DFT results

Task: estimate the HSE result for Ba₂LaIrO₆ (space group C2/m) (+1% (001) biaxial strain).
Answer: highest spin moment of any atom 1.297 Bohr magnetons

Task: estimate the r²SCAN result for Cr₃AgSe₈ (space group C2/m) (AFM, alternating (010) planes).
Answer: highest spin moment of any atom 3.091 Bohr magnetons and energy difference ΔE relative to the ferromagnetically initialised solution 46.65 meV per Cr atom

Q: What does HSE give for WNi₄Al (space group F4̄3m) (remark: doubtful)?
A: The highest spin moment of any atom is 0.461 Bohr magnetons.

Q: What does HSE give for NiCO₅ (space group P1) (AFM ↑↑↓↓)?
A: The highest spin moment of any atom is 1.617 Bohr magnetons and the energy measured from the state obtained with initially parallel spins is 0.223 meV per Ni atom.

Task: estimate the DFT-LDA result for NiZrGeAs (space group P4/nmm) (at 8 GPa).
Answer: highest spin moment of any atom 0.000 Bohr magnetons

Task: estimate the HSE result for BaNiO₂ (space group P3₁21).
Answer: highest spin moment of any atom 1.685 Bohr magnetons

Q: What does GGA-PBEsol give for Mg3VO4 (space group Cmmm) (remark: doubtful: two programs disagree under PBEsol)?
A: The highest spin moment of any atom is 2.351 Bohr magnetons.

Q: What does PBEsol+U give for K₂MnS₂ (space group Ibam) (+1.5% strain applied along the [100] axis)?
A: The highest spin moment of any atom is 4.494 Bohr magnetons.
In experiments on unstrained K2MnS2 (orthorhombic K2MnS2 type, Ibam), the ordered moment is 2.279 μB (single crystal, for Mn, 4 K, single-crystal neutron diffraction).

Q: What does GGA-PBEsol give for CrAl (space group Fd3̄m) (+1.5% (110) biaxial strain)?
A: The highest spin moment of any atom is 1.462 Bohr magnetons, the magnetocrystalline anisotropy energy E_MCA (positive favors an easy axis) is -0.002 meV per atom, the K_MCA (> 0 for an easy axis) is -0.021 MJ/m³, the orbital part of the moment on the most strongly magnetic element is -0.005 Bohr magnetons and the energy difference ΔE with respect to the unstrained lattice is 4.400 meV per atom.

Task: estimate the DFT-LDA result for CrSiS3 (space group R-3) (remark: not the ground state).
Answer: highest spin moment of any atom 2.711 Bohr magnetons

Task: estimate the GGA-PBEsol result for O′3-type Na₃SbCo₂O₆ (all spins aligned parallel).
Answer: highest spin moment of any atom 2.550 Bohr magnetons
As measured, Na3SbCo2O6 (C2/m) has an ordered moment of 1.79 μB (for Co, 1.5 K, neutron powder diffraction).

Q: What does HSE give for CuAlF6 (space group P-3) (-2.4% biaxial strain in the (0001) plane, other dimensions held) (remark: doubtful)?
A: The highest spin moment of any atom is 1.233 Bohr magnetons.